First-principles data

Formula	Space group	System	observed	Functional	Remark	Magnetic moment [μ_B/atom]
VMo2S5Se	P3m1, trigonal	constrained to the WMo2S5Se lattice	-	DFT-PBEsol	-	0.08
Ag2CoBr4	I-42m, tetragonal	-	-	DFT (r2SCAN)	-	0.43
Mn2CoAl	F-43m, cubic	ε_[001] = -1%, uniaxial	unstrained Mn2CoAl (F-43m): saturation moment per atom 0.5 μB (polycrystal, 5 K, SQUID magnetometry)	mBJ	-	1.97
Rb4IrO4	C2/m, monoclinic	-	-	DFT (LDA)	-	0.33
VRh	Pm-3m, cubic	constrained to the VCo lattice	-	hybrid DFT (HSE06)	-	1.00
Ti2FeCoAl8	I4/mmm, tetragonal	-	-	DFT (r2SCAN)	-	0.08
zircon-type gadolinium(III) arsenate	-	+2.25% [110]/[001] shear strain	-	DFT-PBEsol	-	1.17
CoCuZnAl	Cmm2, orthorhombic	-	-	AM05	-	0.08
CrFe2Ir9	P-3m1	-	-	BLYP	-	0.57
nickel(II) stannate (NiSnO3)	R-3, rhombohedral	-	-	HISS	-	0.40
NiGaO3	P6_3/mmc, hexagonal	+1% equibiaxial strain in (11-20), other strain components zero	-	rev-vdW-DF2	-	0.20
BaGd2O3	P-3m1, trigonal	-	-	DFT (r2SCAN)	not the ground state	2.34